Calculations on Cd2FePO6 in Cmc21, orthorhombic with PBE+U yield a volume per atom of 13.0 Å³ per atom.

With PET-MAD-S 1.6 (machine-learned potential), we obtain for ordered Sc0.5In0.5N in P4/mmm, tetragonal an E_f of -1.05 eV atom⁻¹.

With rSCAN, we obtain for Ni in Fm-3m, cubic a mean density of states in a window of roughly ±0.2 eV centred on EF of 1.398 states/eV per atom, a Fermi-surface average of vF of 3.290 10⁵ m/s, a spin polarisation near the Fermi level of -79.78 % and a largest local magnetic moment (spin contribution) of 0.737 μ_B. In experiments on it, the ordered moment is 0.6 μB (for Ni, reduced to saturation at 0 K).

Calculations on Na3VO4 in I-42m (+2.4% biaxial strain in the (001) plane) with r²SCAN yield a volume per atom of 14.9 Å³ per atom.

Calculations on CaPd2 in Fd-3m (on the lattice of CaAl2) with r²SCAN yield a mean nearest-neighbour distance of 2.986 Å and a mean distance d_avg of the 6 nearest atoms from the Pd site of 2.824 Å.

With GGA-PBE, we obtain for TaNbP2 in P3m1 a Fermi-surface average of vF of 2.035 10⁵ m/s.

With MACE-MPA-0 (machine-learned potential), we obtain for BaSrTi2O6 in Cm, monoclinic (under biaxial strain of +3% in the (001) plane) a volume per atom of 13.3 Å³ per atom.

With PET-OMat-S (machine-learned potential), we obtain for MnCuPd2 in Pmmm, orthorhombic (remark: not the ground state) a volume per atom of 14.3 Å³ per atom.

With GGA-PBEsol, we obtain for an isolated sheet of SnGeBi4Se4Te4 an E_f of -0.23 eV atom⁻¹.

With SevenNet-l3i5+D3(BJ) (machine-learned potential), we obtain for Pb3SnTi2O9 in Cm, monoclinic a lowest zone-centre optic mode frequency (negative when imaginary) of -35.64 1/cm.

With GGA-PBEsol, we obtain for ordered In0.5Ga0.5N in Pmc21, orthorhombic a volume per atom of 13.3 Å³ per atom.

With LAK, we obtain for Hf2Ti2VN5 in I4/mmm a mean density of states in a window of roughly ±0.2 eV centred on EF of 0.456 states/eV per atom.

With SevenNet-l3i5 (machine-learned potential), we obtain for RbNaPb2Br6 in P4/mmm, tetragonal (remark: without LO-TO splitting) a highest phonon wavenumber at q = 0 (without LO–TO splitting) of 146 1/cm.

With r²SCAN, we obtain for La2Cu2Ag in P4/mbm, tetragonal (remark: doubtful) a mean density of states in a window of roughly ±0.2 eV centred on EF of 0.632 states/eV per atom.

Calculations on wurtzite AlAs in P63mc, hexagonal (same cell size and shape as GaAs) with GGA-PBEsol (remark: without LO-TO splitting) yield a highest phonon wavenumber at q = 0 (without LO–TO splitting) of 361 1/cm. When unstrained AlAs (zinc blende, F-43m) is measured, the highest zone-centre phonon is 363 cm⁻¹ (Raman).

Calculations on Sc3B5N8 in P3m1 with PBE+D3(BJ) yield an E_f of -0.39 eV atom⁻¹.

With GGA-PBEsol, we obtain for PbSiF6 in R-3, rhombohedral (under biaxial strain of -0.5% in the (10-10) plane) a volume per atom of 13.2 Å³ per atom.

Calculations on HfSiO4 in F-43m, cubic ((001) in-plane biaxial strain of -2.25%, no out-of-plane cell relaxation) with HSE06@PBE yield a calculated Eg of 6.43 eV. Experiment gives unstrained HfSiO4 (amorphous) a band gap of 6.0 eV.

With PW91, we obtain for RbLiAu2 in P4/mmm (at 2 GPa) a mean density of states in a window of roughly ±0.2 eV centred on EF of 0.211 states/eV per atom.

Calculations on Sr4HfMn3O12 in Cmmm, orthorhombic with PBE+U yield a largest local magnetic moment (spin contribution) of 3.270 μ_B.

Calculations on wurtzite HgS in P63mc, hexagonal (uniaxially strained by -3.6% along [11-20]) with PET-MAD-S 1.6 (machine-learned potential) yield a lowest zone-centre optic mode frequency (negative when imaginary) of 23.15 1/cm.

With r²SCAN, we obtain for MgHgZn2Te4 in P-4m2, tetragonal (uniaxially strained by -2.25% along [100]) a directional harmonic mean hole mass ⟨1/mh*⟩⁻¹ of 0.243 m_0, a strain energy per atom of 2.666 meV/atom and a stress along the uniaxial loading direction (positive for tension) of -1.214 GPa.

Calculations on ordered Si0.5Sn0.5 in P3m1, trigonal with CHGNet 0.3.0 (machine-learned potential) yield a volume per atom of 27.7 Å³ per atom.

Calculations on SnC in P3m1, trigonal with GGA-PBEsol yield a density ρ of 6.814 g/cm3, a mean nearest-neighbour distance of 2.178 Å, a unit-cell edge length a of 3.557 Å, a c of 14.54 Å and a mean distance d_avg of the 4 nearest atoms from the Sn site of 2.179 Å.